Calculated properties

AuBiO4 in I-4, #82; r2SCAN; volume: 16.0 A^3/atom
Ag2HgGeS4 in I-42m, #121, -3% biaxial strain in the (001) plane; r2SCAN; volume: 22.7 A^3/atom
BaSr5O6 in P-62m, #189; MACE-MPA-0 (machine-learned potential); volume: 18.2 A^3/atom
zinc-blende BP in F-43m, #216; GFN1-xTB (tight binding); volume: 12.0 A^3/atom; vs measured: volume 11.77 Å³/atom (diffraction)
Zn4Pb2Se4TeS in Cm, #8; r2SCAN; volume: 27.9 A^3/atom
Zr3In2Al in P4/mmm, #123; AM05; volume: 20.3 A^3/atom
In3AlN3As in Cm, #8; N12; volume: 16.4 A^3/atom
Sr2SnO4 in Cmce, #64; rigid-ion Morse (force field); volume: 15.0 A^3/atom
Mg4SnSe2Te3 in R3m, +2% biaxial strain in the (0001) plane; r2SCAN+rVV10; volume: 25.6 A^3/atom
Cd4SrO5 in I4/m, #87; PET-MAD-S 1.6 (machine-learned potential); volume: 13.8 A^3/atom
BaCaNi2Ru2Ge4 in C222; HSE06; volume: 18.6 A^3/atom
Co2Zn2Ge in P-3m1, -2.4% uniaxial strain along [11-20]; MACE-MPA-0 (machine-learned potential); volume: 13.7 A^3/atom
Zn2HfO4 in C2/m, +0.5% biaxial strain in the (010) plane; PBEsol; volume: 12.8 A^3/atom
Ti4Cu3Hg in I4/mmm, #139; MACE-MPA-0 (machine-learned potential); volume: 15.6 A^3/atom
BaSrGe in F-43m, #216; PET-MAD-S 1.6+D3(BJ) (machine-learned potential); volume: 39.2 A^3/atom
ZrTi3Ge2 in I4mm; HSE06; volume: 17.1 A^3/atom